Computed values

Crystal, Symmetry, Case, Theory, Result, expt.
NiAs-type vanadium monosulfide, -, at 2.5 GPa, LDA, density of states within about 0.2 eV of the Fermi level 0.754 states/eV per atom; mean Fermi velocity 3.610 10⁵ m/s, -
NiPt, "Pmma, no. 51", at 6 GPa, PBEsol, density of states within about 0.2 eV of the Fermi level 1.620 states/eV per atom; mean Fermi velocity 2.378 10⁵ m/s; spin polarisation near the Fermi level -46.47 %; largest spin moment on one atom 0.643 μB, "Ni0.5Pt0.5 (alloy, Fm-3m) at ambient pressure: ordered moment 0.28 μB (for Ni, magnetic diffuse neutron scattering)"
TiNi₂Al, "P4/mmm, no. 123", -, BEEF-vdW, density of states within about 0.2 eV of the Fermi level 0.922 states/eV per atom; mean Fermi velocity 3.017 10⁵ m/s, -
Ta4ZnSnC2, P-6m2, -, mBEEF, density of states within about 0.2 eV of the Fermi level 0.505 states/eV per atom, -
dimanganese boride (Mn₂B), "I4/mcm, no. 140", at 6 GPa, r2SCAN, density of states within about 0.2 eV of the Fermi level 0.763 states/eV per atom, -
BaAgGa₃, "I4mm, no. 107", +1.12% shear strain between [001] and [100], AM05, density of states within about 0.2 eV of the Fermi level 0.416 states/eV per atom, -
InGaAsSb, P3m1, on the lattice of InGaPSb, r2SCAN+SOC, density of states within about 0.2 eV of the Fermi level 0.067 states/eV per atom, -
Al₂Ga₂N₃As, "P3m1, no. 156", "-3.6% uniaxial strain along [0001], other dimensions held", r2SCAN, "density of states within about 0.2 eV of the Fermi level 0.069 states/eV per atom; energy relative to the unstrained cell 16.04 meV/atom; uniaxial stress, positive in tension -10.75 GPa", -